Calculated properties

MACE-MPA-0 (machine-learned potential) predicts that orthorhombic ZnPt₂Ca₂ in Immm has a ΔE_f of -0.90 eV/atom.

DFT-HSE06 gives tetragonal NbZnAgO₄ in I4̄ ((001) biaxial strain, ε = -1.5%) a cell volume per atom of 16.8 Å³ per atom.

DFT-PBEsol predicts that tetragonal AgIn₄Ni in P4/mmm has a cell volume per atom of 20.1 Å³ per atom.

DFT-r2SCAN gives hexagonal CuTlO₂ in P6₃/mmc ((0001) biaxial strain, ε = +3%) (remark: doubtful) an E_strained − E_unstrained of 10.12 meV atom⁻¹.

DFT-PBEsol gives hexagonal CdHf₃C₂ in P6₃/mmc ((112̄0) biaxial strain, ε = +2.4%) a calculated E_g of 0.00 eV.

PET-OMat-S (machine-learned potential) gives infinite-layer CuSrO₂ in P4/mmm a cell volume per atom of 13.6 Å³ per atom.

DFT-PBEsol gives tetragonal Ru₂TiTa in P4/mmm a ΔE_f of -0.53 eV/atom.

DFT-r2SCAN predicts that rhombohedral Ga₄CdAs₄Se in R3m (ε_[112̄0] = +3%, uniaxial) has a cell volume per atom of 24.2 Å³ per atom.

DFT-r2SCAN predicts that monoclinic NiRu₂CoLa₂ in C2/m has a net spin moment of 0.28 μB/atom.

MS-B86bl gives rhombohedral VZr₄O₃N₂ in R3̄m a density of electronic states g(E) within roughly 0.2 eV on either side of the Fermi level of 0.309 states/eV per atom and a largest local magnetic moment (spin contribution) of 2.200 Bohr magnetons.

r2SCAN+D3(BJ) gives C16H22O8 in P-1 a calculated minimum vertical band gap of 2.970 eV.

DFT-r2SCAN predicts that WSn2 in Fddd has a mass per unit volume of 11.16 g/cm^3, a mean nearest-neighbour (NN) spacing of 2.828 Å, a lattice parameter a of 5.528 Å, a unit-cell parameter b of 9.577 Å, a lattice constant c of 18.94 Å and an avg. NN distance at the W site (10 neighbors) of 2.860 Å.

DFT-HSE06 predicts that trigonal Ga₃Ba₃Si₂SbO₁₄ in P321 has a cell volume per atom of 14.2 Å³ per atom.

DFT-HSE06 gives anti-Ruddlesden–Popper Bi₂Ca₄O a cell volume per atom of 26.6 Å³ per atom.

WC predicts that rhombohedral Ga₂Cu₃Pt₂ in R3m (+3% uniaxial deformation along [0001], cell otherwise fixed) has a calculated E_g of 0.00 eV.

rVV10 predicts that monoclinic SbCl₅ in P2₁/c (at 2 GPa) has a cell volume per atom of 24.5 Å³ per atom. As measured, SbCl5 (P21/c) at ambient pressure has a volume of 27.27 Å³/atom (diffraction).